| Compound | Symmetry | System | observed | Method | Remark | Result |
|---|---|---|---|---|---|---|
| zinc-blende CdTe | - | - | band gap = 1.44 eV (β, 300 K) | PBE+D3(BJ) | - | calculated smallest direct gap 0.692 eV |
| In2GaN3 | P-3m1 | - | - | DFT (PBEsol) | doubtful | mean electron mass 0.22 m_e |
| Ruddlesden-Popper TiSr2O4 | I4/mmm | -1.5% uniaxial strain along [001] | - | PET-MAD-S 1.6 (machine-learned potential) | - | energy relative to the unstrained cell 2.074 meV/atom; uniaxial stress, positive in tension -3.237 GPa |
| AlGaN2 | R-3m | - | - | DFT (PBEsol) | - | bulk modulus 249 GPa |
| RuTi2C | P63/mmc | - | - | r2SCAN meta-GGA | - | volume 12.6 Å³/atom |
| AlB2-type ScB2 | - | +4.5% shear strain between [11-20] and [0001] | - | DFT (PBE) | - | density of states within about 0.2 eV of the Fermi level 0.304 states/eV per atom; mean Fermi velocity 6.006 10⁵ m/s |
| D022 Al3Nb | I4/mmm | - | - | DFT (PBEsol) | - | volume 15.7 Å³/atom |
| B2AsSb | P-4m2 | - | - | DFT (PBEsol) | - | elastic constant C13 66.17 GPa; elastic constant C33 231.3 GPa; elastic constant C44 120.6 GPa; Poisson's ratio (Hill average) 0.166; Vickers hardness (empirical estimate) 15.54 GPa; longitudinal speed of sound in a polycrystal 6.657 km/s |
| cristobalite-type BAsO4 | I-4 | - | bulk modulus = 49 GPa (powder, high-pressure X-ray diffraction) | PET-OMAD-S (machine-learned potential) | - | bulk modulus 54 GPa |
| tetragonal CaC2 | - | +1.5% uniaxial strain along [110] | unstrained CaC2 (P-1): volume = 16.32 Å³/atom (diffraction) | r2SCAN meta-GGA | - | volume 16.2 Å³/atom |
| antifluorite Li2Se | Fm-3m | - | volume = 18.05 Å³/atom (diffraction) | DFT (PBEsol) | - | volume 17.5 Å³/atom |
| Al3AsSb2 | I-4m2 | - | - | DFT (PBEsol) | without LO-TO splitting | top optical phonon 350 cm-1 |
| RuIr | P-6m2 | - | - | PET-OMAD-S (machine-learned potential) | - | shear modulus (Hill average) 195.7 GPa; Young's modulus (Hill average) 495.4 GPa; elastic constant C11 639.0 GPa; elastic constant C12 188.6 GPa; elastic constant C13 216.9 GPa; elastic constant C33 651.9 GPa |
| AlGa2 | Fm-3m | - | - | r2SCAN meta-GGA | - | calculated band gap 0.00 eV |
| MoSi2-type CuHf2 | I4/mmm | - | - | PET-OMAD-S (machine-learned potential) | - | shear modulus (Hill average) 45.94 GPa; Young's modulus (Hill average) 121.4 GPa; elastic constant C11 165.9 GPa; elastic constant C12 71.91 GPa; elastic constant C13 98.69 GPa; elastic constant C33 148.5 GPa |
| SnNb6Sb | Pm-3 | - | - | DFT (PBE) | - | energy of formation -0.23 eV/atom |
| W2CSi | Pmm2 | - | - | MACE-MPA-0 (machine-learned potential) | without LO-TO splitting | top optical phonon 372 cm-1 |
| NiAs-type RhTe | - | - | - | DFT (PBEsol) | - | phonon-limited resistivity at 300 K 22.2 μΩ cm |
| Al2Nb | P6/mmm | - | - | r2SCAN+D3(BJ) | - | calculated band gap 0.00 eV |
| hexagonal close-packed Y | - | -1.5% biaxial strain in the (11-20) plane | - | r2SCAN meta-GGA | - | density of states within about 0.2 eV of the Fermi level 1.802 states/eV per atom; mean Fermi velocity 2.908 10⁵ m/s; energy relative to the unstrained cell 3.949 meV/atom; mean in-plane stress, positive in tension -1.265 GPa |
| WSn3O8 | Immm | - | - | DFT (PBEsol) | doubtful: the cell and its end members may not have kept one structure | energy of mixing from SnO2 and WO2 in the P42/mnm structure 54.86 meV/atom |
| MoTiN | I41md | - | - | MACE-MPA-0 (machine-learned potential) | without LO-TO splitting | top optical phonon 527 cm-1 |
| AlCu2Nb | Fm-3m | - | - | DFT (PBEsol) | - | elastic constant C44 74.70 GPa; Poisson's ratio (Hill average) 0.383; longitudinal speed of sound in a polycrystal 5.468 km/s; transverse speed of sound in a polycrystal 2.385 km/s; elastic Debye temperature 334.5 K |
| AlScN2 | P-4m2 | -2.4% biaxial strain in the (001) plane | - | DFT (PBEsol) | - | elastic constant C33 280.2 GPa; elastic constant C44 55.85 GPa; energy relative to the unstrained cell 8.841 meV/atom; mean in-plane stress, positive in tension -4.984 GPa; Poisson's ratio (Hill average) 0.379; longitudinal speed of sound in a polycrystal 8.444 km/s |